Simulation summary

intermetallic WRu₂Os in Pmmn | DFT (r2SCAN) | ΔHf -0.04 eV per atom
Mn3FeNiBi2 in Ima2 | DFT (r2SCAN) | ΔHf 0.00 eV per atom
BiCuS2 in Pnma | r²SCAN+rVV10 | ΔHf -0.37 eV per atom [lab value: formation enthalpy -138.2 kJ/mol (298 K, EMF)]
K2AgNbS4 in Fddd | r²SCAN+rVV10 | ΔHf -1.17 eV per atom
Tl2CuVSe4 in P2/c | r²SCAN+rVV10 | ΔHf -0.59 eV per atom
Ga₂₃Si₂As₁₂P₁₁ in Cm | hybrid DFT (HSE06) | ΔHf -0.44 eV per atom
Zr32Au14C16PS in P21/m | DFT (r2SCAN) | ΔHf -0.83 eV per atom
ZrRuBeSi in F-43m | DFT-PBEsol | ΔHf -0.41 eV per atom
double perovskite Ba₂FeWO₆ in Fm-3m | DFT (r2SCAN) | ΔHf -2.66 eV per atom
CsZr₁₂Si₁₂Te₇Se₅I in Amm2 | DFT (r2SCAN) | ΔHf -1.05 eV per atom
intermetallic LaPdGa₆ in P4/mmm | DFT (r2SCAN) | ΔHf -0.58 eV per atom
V2O5 in P-3m1 | DFT (r2SCAN) | ΔHf -2.42 eV per atom [lab value: V2O5 (Pmmn): formation enthalpy -1559 kJ/mol (298 K)]
Zn₄(O₂)(SeO₄)₃ in I-4 | hybrid DFT (HSE06) | ΔHf -0.88 eV per atom
bismuth selenide Bi₂Se₃ in Pmma, nonmagnetic calculation | r²SCAN+rVV10 | ΔHf -0.38 eV per atom [lab value: Bi2Se3 (R-3m): formation enthalpy -33.45 kcal/mol (298 K, thermochemical measurement)]
Hf4Pt4InSn3 in P-43m | DFT (r2SCAN) | ΔHf -1.03 eV per atom
intermetallic VNi₁₂AuZn₂ in I4/mmm | DFT (r2SCAN) | ΔHf -0.09 eV per atom
vanadium aluminum germanide VAl₂Ge in I4/mmm | DFT (r2SCAN) | ΔHf -0.18 eV per atom
CaHf₂(CN₂)₂N₂ in R-3m | DFT (r2SCAN) | ΔHf -1.20 eV per atom
Mo2N in P63/mmc | DFT (r2SCAN) | ΔHf -0.34 eV per atom [lab value: Mo2N (I41/amd): formation enthalpy -81.89 kJ/mol, or -0.2829 eV/atom (powder, 298 K, combustion calorimetry)]
PbGe₅O₁₂ in P-31m | DFT (r2SCAN) | ΔHf -1.62 eV per atom
intermetallic FeNiGa₄ in P4/mmm | r²SCAN+rVV10 | ΔHf -0.20 eV per atom
K2MgBr4 in I4/mmm | r²SCAN+rVV10 | ΔHf -1.84 eV per atom
K₂(SH)(SeH) in Pm | hybrid DFT (HSE06) | ΔHf -0.81 eV per atom
Zr4Mn3Fe3CoRu in P3m1 | DFT (r2SCAN) | ΔHf -0.23 eV per atom